Compound  Space group  Theory  Remark  Formation energy [eV/atom]  lab value
tetragonal Ir2VW  P4/mmm, No. 123  optB88-vdW  -  -0.39  -
tetragonal AlAuPd2  P4/mmm, No. 123  r²SCAN  -  -0.64  -
orthorhombic CuCsClBr  Cmcm, No. 63  AM05  -  -1.10  -
monoclinic RhSc5  C2/m, No. 12  SOGGA  -  -0.29  -
tetragonal SbAlPAs  P-4m2, No. 115  PBEsol  -  0.07  -
monoclinic GaIn3Te2SeS  Cm, No. 8  r2SCAN+rVV10  doubtful: it includes the strain energy of another functional's geometry  -0.53  -
trigonal IrTeBr  P3m1, No. 156  RPA@r2SCAN  -  -0.34  -
hexagonal Sc2S  P63mc, No. 186  r2SCAN+D3(BJ)-ATM  -  -1.46  -
orthorhombic BiIrTe  Pca21, No. 29  PET-MAD-S 1.6 (machine-learned potential)  -  -0.30  -
tetragonal silicon diselenide (SiSe2)  I-42d, No. 122  HSE06+D3(BJ)  -  -0.50  SiSe2 (Ibam): formation enthalpy = -180 kJ/mol, or -0.61 eV/atom (298 K, thermochemical tables)
trigonal NiRu  P3m1, No. 156  PBEsol  -  0.15  -
tetragonal AgSr2  I4/mcm, No. 140  vdW-DF3-opt1  -  -0.22  -